Calculated properties

[PBEsol] ordered Cs0.2K0.8H [C2/m, #12], (001) biaxial strain, ε = -1%: energy relative to the unstrained cell = 0.450 meV/atom, mean in-plane stress, positive in tension = -0.308 GPa
[PET-OMat-S (machine-learned potential)] ZrAuGa [F-43m, #216]: volume = 20.9 Å³/atom
[HSE06] LaPdAuZn [R3m, #160]: density of states within about 0.2 eV of the Fermi level = 0.417 states/eV per atom, mean Fermi velocity = 6.775 10⁵ m/s, shear modulus (Hill average) = 29.97 GPa, Young's modulus (Hill average) = 80.13 GPa, elastic constant C11 = 133.4 GPa, elastic constant C12 = 67.17 GPa
[r²SCAN] In3AlAs4 [I-42m]: volume = 26.9 Å³/atom
[HSE06] BaCaPBr [R3m, #160]: calculated smallest direct gap = 2.253 eV
[r²SCAN] Rb2Cu2HfS4 [C222], +3% uniaxial strain along [001], other dimensions held: energy relative to the unstrained cell = 4.933 meV/atom, uniaxial stress, positive in tension = 2.105 GPa
[PBEsol] CsK2TlCl4 [P2/m]: energy of formation = -1.74 eV/atom
[PBEsol] chalcopyrite CuAlS2 [I-42d], +3% uniaxial strain along [001]: static permittivity = 8.9; vs lab value: unstrained CuAlS2 (I-42d): static permittivity = 7
[G0W0+BSE] Rb2AlH5 [P4/mmm, #123], at the lattice parameters of Cs2AlH5: binding energy of the lowest direct exciton = 0.960 eV, refractive index at 589 nm with excitons = 1.718
[MACE-MPA-0 (machine-learned potential)] Pb4Cd2Se3STe2 [Cm]: bulk modulus = 43 GPa
[r²SCAN+SOC] Mg2Cd4S5Se [Pmm2, #25]: energy of formation = -1.01 eV/atom
[SCAN] K2BiRuO6 [Fm-3m, #225] (remark: doubtful: the run may have ended in a false, metastable or unconverged electronic or spin state): net moment = 0.00 μB/atom